HSEsol gives CsO3Cl in No. 160 a theoretical direct band gap of 7.234 eV.

DFT (PBEsol) gives HfAg2Cs2Se4 in No. 21 an isotropic shear modulus μ (Hill approximation) of 13.96 GPa, a VRH-averaged elastic modulus E of 35.17 GPa, a polycrystalline Poisson's ratio ν (Hill average) of 0.260, a speed of sound (longitudinal, polycrystalline) of 2.695 km s⁻¹, an aggregate shear-wave velocity VS of 1.535 km s⁻¹ and a Debye temperature derived from elastic moduli of 162.8 K.

HSE06 hybrid DFT predicts that Ni2AuW in No. 119 has a theoretical electronic band gap of 0.00 eV.

MN15 predicts that LiHSe in Cc (+0.8% uniaxial strain along [001]) has a volume per atom of 18.1 Å^3/atom.

TASK gives CdCa4SrS6 in No. 12 (using the SrCa4CdSe6 cell parameters) a theoretical electronic band gap of 3.67 eV.

r2SCAN meta-GGA predicts that GaBNSb in No. 156 (under biaxial strain of +3.6% in the (0001) plane) has a ρph(300 K) in the ab plane of 47.82 uOhm cm, a phonon-induced electrical resistivity in the c direction at 300 K of 117.4 uOhm cm, an electron-phonon coupling strength λ of 0.390 and an electron mean free path at 300 K of 7.937 nm.

DFT (PBEsol) predicts that Zr2Si in P-62m has a ρph(300 K) in the ab plane of 99.20 uOhm cm, a phonon-induced electrical resistivity in the c direction at 300 K of 24.37 uOhm cm, an electron-phonon coupling strength λ of 0.322 and an electron mean free path at 300 K of 5.062 nm. Experimentally, Zr2Si (tetragonal, I4/mcm) has a resistivity of 49.4 μΩ cm.

DFT-LDA predicts that Nowotny–Juza ZnLiP (under biaxial strain of -3% in the (111) plane) has a theoretical electronic band gap of 0.99 eV. As measured, unstrained ZnLiP (F-43m) has a band gap of 2.04 eV (optical measurement at room temperature).

PET-OMat-S+D3(BJ) (machine-learned potential) gives As2Se3 in No. 12 (+3% [100] uniaxial strain, lateral dimensions fixed) an elastic strain energy of 2.788 meV/atom and a uniaxial tensile stress (negative in compression) of 1.150 GPa.

r2SCAN meta-GGA gives K6S2Se in No. 139 (remark: without LO-TO splitting) a highest phonon wavenumber at q = 0 (without LO–TO splitting) of 208 1/cm.

DFT (PBEsol) gives orthorhombic ScLaO3 in No. 62 (under uniaxial strain of -1.2% in the [010] direction) a theoretical direct band gap of 3.893 eV. When unstrained ScLaO3 (Pnma) is measured, the band gap is 6.0 eV (onset of optical conductivity).

GAM gives BaScAgSe3 in Cmcm (on the lattice of BaYAgSe3) a theoretical electronic band gap of 1.19 eV.

r²SCAN+D3(BJ) gives TiNbGeSi3 in No. 5 a theoretical electronic band gap of 0.00 eV.

r2SCAN meta-GGA gives RhFeSi2 in No. 123 (using the FeCoSi2 cell parameters) (remark: without LO-TO splitting) a highest phonon wavenumber at q = 0 (without LO–TO splitting) of 446 1/cm.

PBEsol+DMFT predicts that YNbS4 in I41/a has a highest long-lived on-site d-electron moment in the paramagnetic (PM) phase of 0.000 μB and a maximum short-time (τ = 0) d-shell moment of 1.641 μB.

DFT (PBEsol) gives Cr2AlY6N3 in No. 12 (remark: not the ground state) a net spin moment of 0.65 μB/atom.